Computed values

According to r²SCAN, Sr3Mg5Zn6 (Immm) has an average volume per atom of 24 Å^3/atom. According to r2SCAN+rVV10, BiAl2Te4 (I4/m) has an average volume per atom of 33 Å^3/atom. At the r²SCAN level, MgHfCoPt (F-43m) shows an average volume per atom of 16 Å^3/atom. At the r2SCAN+rVV10 level, UI2Br4 (P-1) shows an average volume per atom of 37 Å^3/atom. According to r2SCAN+rVV10, ZnSiF6·6H2O (R-3) has an average volume per atom of 9 Å^3/atom. According to r²SCAN, Mg54Ag17 (Immm) has an average volume per atom of 20 Å^3/atom. As measured, Mg54Ag17 (Immm) has a volume of 20.89 Å³/atom (diffraction). At the r2SCAN+rVV10 level, Tl3Pa2PuTe6 (C2/m) shows an average volume per atom of 35 Å^3/atom. According to r²SCAN, LaFe3Al9 (C2/m) has an average volume per atom of 16 Å^3/atom. At the r²SCAN level, TaNbVRu (P4mm) shows an average volume per atom of 16 Å^3/atom. At the r²SCAN level, BaAg2Au3 (Cmcm) shows an average volume per atom of 24 Å^3/atom. At the r²SCAN level, LaYSc (P4/nmm) shows an average volume per atom of 32 Å^3/atom. According to r²SCAN, Y3NiIr2Al3 (P-62m) has an average volume per atom of 19 Å^3/atom. According to r²SCAN, B2 rhodium aluminide (Pm-3m) has an average volume per atom of 13 Å^3/atom. According to r²SCAN, La4NiSn2 (P21/m) has an average volume per atom of 31 Å^3/atom. At the r²SCAN level, Ru2TaGe (I4/mmm) shows an average volume per atom of 15 Å^3/atom. According to r2SCAN+rVV10, K4Pu3ZrSe8 (R-3m) has an average volume per atom of 29 Å^3/atom. At the r²SCAN level, Zr4AuAlN2 (P-6m2) shows an average volume per atom of 16 Å^3/atom. At the r²SCAN level, La2Rh4Ga3 (Cmce) shows an average volume per atom of 18 Å^3/atom. According to r²SCAN, Sc2B3C2 (Cmmm) has an average volume per atom of 10 Å^3/atom. According to r²SCAN, RaCo2N2 (I4/mcm) has an average volume per atom of 17 Å^3/atom. At the r²SCAN level, Au8Ge3Bi3 (C2/m) shows an average volume per atom of 22 Å^3/atom. At the r²SCAN level, La12Ru6Sn (Im-3) shows an average volume per atom of 29 Å^3/atom. According to r²SCAN, ScIrPdZn (F-43m) has an average volume per atom of 15 Å^3/atom. According to r2SCAN+rVV10, AgPSe4 (C2/c) has an average volume per atom of 28 Å^3/atom. At the r²SCAN level, Ti5IrPd4 (P4/mmm) shows an average volume per atom of 15 Å^3/atom. At the r²SCAN level, YCoSb (Pnma) shows an average volume per atom of 20 Å^3/atom. According to r²SCAN, Ti2Pd3Ag (P4/mmm) has an average volume per atom of 16 Å^3/atom. According to r²SCAN, Ca2AgAl7 (P-4m2) has an average volume per atom of 21 Å^3/atom. According to r²SCAN, MgNi2RuC (P4/mmm) has an average volume per atom of 12 Å^3/atom. According to r2SCAN+rVV10, C6H6ClO2PSn (P-1) has an average volume per atom of 12 Å^3/atom. According to r²SCAN, K3Cu3P2 (R-3m) has an average volume per atom of 23 Å^3/atom. Experiment gives K3Cu3P2 (R-3m) a volume of 23.53 Å³/atom (diffraction). According to r²SCAN, NiTiVS4 (Cm) has an average volume per atom of 16 Å^3/atom.